Sn5Sb6 [R-3m, no. 166]; GGA-PBEsol; electron-phonon resistivity at room temperature along the direction of highest conductivity: 15.08 μΩ-cm; maximum-to-minimum directional resistivity ratio: 1.49; phonon contribution to the electrical resistivity at 77 K (Ziman formula): 3.48 μΩ-cm; phonon-limited TCR at room temperature: 0.345 % per K; τ_Drude(300 K): 7.9 fs; ħω_p (PBEsol): 6.05 eV
Sn3S4 [C2/m, no. 12], (10-1)-oriented surface; r²SCAN+rVV10; γ_surf: 0.30 J m⁻²
CaPb4Se5 [P4/nmm, no. 129]; derived from AMSET without the carriers' screening of phonons (r²SCAN's bands fitted to HSE06's, with spin-orbit coupling), and from the phonons' Boltzmann equation (r²SCAN+rVV10); peak p-type ZT at 600 K with the lattice thermal conductivity scaled from 300 K: 0.63
MnHfSi2Se6 [R3, no. 146], temperature: 300; r²SCAN+rVV10; r2SCAN BTE 4ph share of heat-carrying phonon scattering at room temperature: 5.0 %; phonon mean free path at 50% cumulative lattice thermal conductivity at room temperature (BTE, r2SCAN): 57.3 nm
Mn3ScO6 [Ia-3]; r²SCAN; G-modulus: 79 GPa; E: 206 GPa
HfNb5InSb [Pmm2]; r²SCAN; heat of formation: -0.19 eV atom⁻¹
Tm2Au2Sn [P4_2/mnm, no. 136]; r²SCAN; r2SCAN resistivity of a square wire of width 8 nm at room temperature: 40.2 μΩ-cm
ordered Mg2.75Hg0.25As2 [C2, no. 5]; r²SCAN+rVV10; signed distance to the hull of all other phases (positive above): 28 meV per atom
Lu2Si2O7 [P4_12_12, no. 92]; HSE; computed smallest valence-to-conduction band separation at the same k-point: 7.12 eV; computed fundamental gap including spin–orbit effects: 6.99 eV; mass density: 6.65 g cm⁻³; signed distance to the hull of all other phases (positive above): 21 meV per atom [observed: Lu2Si2O7 (C2/m): optical gap = 7.15 eV (10 K, exciton peak in synchrotron VUV luminescence excitation); Lu2Si2O7 (type C (monoclinic), C2/m): density = 6.1 g/cm³ (powder, X-ray density)]
CaCo5O10 [P-1]; r²SCAN+U; volume per atom: 11.6 Å³/atom
BaCu2SiTe4 [Cc, no. 9]; HSE; computed smallest valence-to-conduction band separation at the same k-point: 1.35 eV
high-temperature BaSiO3; r²SCAN0; total (electronic + ionic) dielectric constant: 11.6 [observed: static permittivity = 11.1 (polycrystal, 92.4% dense, Hakki-Coleman resonator)]